Computed values

With r2SCAN+D3(BJ), we obtain for In1 Li1 S1 Se1 (space group I2$_{1}$2$_{1}$2$_{1}$, No. 24) (uniaxially strained by +3% along [100]) a static dielectric constant κ of 8.
Measurements on SiO2 (amorphous, quartz glass) find a static permittivity of 3.8. With DFT-PBEsol, we obtain for coesite (silica) a static dielectric constant κ of 5.
In the lab, Ga2O3 (alpha, corundum, R-3c) shows a static permittivity of 18.01 (film, along c, 300 K, infrared ellipsometry with LST relation). Calculations on corundum-type gallium oxide (-3.6% biaxial strain in (10-10), no Poisson relaxation) with DFT-PBEsol yield a static dielectric constant κ of 12.
Calculations on Ag2 B1 Ga1 S1 Se3 (space group P1, No. 1) ((001)-plane biaxial strain: +2%) with DFT-r2SCAN yield a static dielectric constant κ of 11.